{"formula": "monoclinic AlNbN₂Br₂", "sg": "No. 6", "case": "2D slab, 1 monolayer", "xc": "rSCAN", "remark": "doubtful: it includes the strain energy of another functional's geometry", "E_f [eV/atom]": -1.02}
{"formula": "tetragonal ZrGeO₄", "sg": "No. 88", "case": "(001) surface, 7.9 Å thin film", "xc": "HSE06@PBE", "calculated band gap [eV]": 5.80}
{"formula": "trigonal AlB₂P₂As", "sg": "No. 156", "xc": "PET-OMAD-S (machine-learned potential)", "E_f [eV/atom]": -0.15}
{"formula": "rhombohedral SnZnSe₂", "sg": "No. 160", "case": "substitutional Br on the Se site (Br_Se) (next to 3 Sn), 1 out of 14", "xc": "PBE+D3(BJ)", "remark": "doubtful: the moment doesn't fit the electron count, so bands are partly filled on this k-mesh", "net spin magnetization integrated over the cell [μ_B]": 0.556, "maximum spin magnetic moment on a single atom [μ_B]": 0.036}
{"formula": "MnNi3Al4", "sg": "P4/mmm", "xc": "DFT-r2SCAN", "remark": "doubtful", "E_f [eV/atom]": -0.60}
{"formula": "hexagonal HfZr", "sg": "No. 187", "case": "substitutional Nb on the Zr site (Nb_Zr), -3% biaxial strain in the (0001) plane, 1/18 doping", "xc": "PET-OMat-S (machine-learned potential)", "substitution energy [eV]": 0.31}
{"formula": "SiSn", "sg": "Cm", "xc": "vdW-DF-C09", "E_f [eV/atom]": 0.13}
{"formula": "InGaZnO4", "sg": "R3m", "case": "Al substituting for Zn, 1 in 4", "experiment": "undoped InGaZnO4 (R-3m): band gap = 3.27 eV (powder, optical gap)", "xc": "DFT-PBE", "calculated largest energy gap near the Fermi level [eV]": 1.175, "calculated electronic gap between occupied and empty levels [eV]": 0.000}
{"formula": "BaZrO3", "sg": "Imma", "experiment": "BaZrO3 (Pm-3m): band gap = 5.1 eV (powder, UV-vis diffuse reflectance)", "xc": "PBE0@PBE", "calculated band gap [eV]": 5.76}
{"formula": "tetragonal Pb₂ZrTiO₆", "sg": "No. 99", "case": "substitutional N on the O site (N_O) (next to 1 Ti and 1 Zr), 16.7% N substitution", "xc": "DFT-PBEsol", "lattice parameter along the a axis [angstrom]": 3.894, "c [angstrom]": 8.947, "⟨dNN⟩ (dopant site, 2-fold coordination) [angstrom]": 2.235, "change in cell volume per atom [%]": 1.082}
{"formula": "rhombohedral Ga₃AlP₂As₂", "sg": "No. 160", "case": "(112̄0) surface, 3.9 Å thin film", "xc": "DFT (LDA)", "calculated band gap [eV]": 1.71}
{"formula": "wurtzite HgSe", "sg": "P63mc", "case": "(11-20) surface, 8.9 Å film", "xc": "PET-MAD-S 1.6+D3(BJ) (machine-learned potential)", "surface energy σ [J m-2]": 0.29}